DFT results

[PBEsol+D3(BJ)] InGaAlAs3 (space group Pmm2): hole mass (harmonic mean over directions) = 0.090 m_e
[DFT-PBEsol] AuAg4 (space group Immm): volume = 16.7 Å³ per atom
[rVV10] Hf3STe3Se2 (space group P1): lattice constant a = 6.721 Å, lattice constant b = 6.721 Å, lattice constant c = 7.553 Å, density = 7.155 g/cm³, mean distance to the nearest neighbour = 2.708 Å
[optB86b-vdW+SOC] VMo2 (space group C2/m): density of states within about 0.2 eV of the Fermi level = 0.575 states/eV per atom
[DFT (LDA)] Co2Zn2Ge (space group P-3m1): formation energy = -0.16 eV per atom
[HSEsol] Ir2RhPt (space group I-4m2): density of states within about 0.2 eV of the Fermi level = 0.775 states/eV per atom, mean Fermi velocity = 5.954 10⁵ m/s
[DFT-HSE06] La2Ag3Al (space group Cm): computed band gap = 0.00 eV
[SevenNet-l3i5 (machine-learned potential)] HfZr2GeO8 (space group Cmm2): volume = 12.2 Å³ per atom
[vdW-DF-cx] LaNiAs (space group P63/mmc): density of states within about 0.2 eV of the Fermi level = 0.403 states/eV per atom
[DD-RSH-CAM] AgCs2AlF6 (space group Fm-3m): computed band gap = 9.14 eV
[DFT-PBEsol] loellingite iron diarsenide: volume = 14.7 Å³ per atom [observed: volume 15.23 Å³/atom (diffraction)]
[DFT-PBEsol] LaAgNiZn (space group R3m): volume = 19.6 Å³ per atom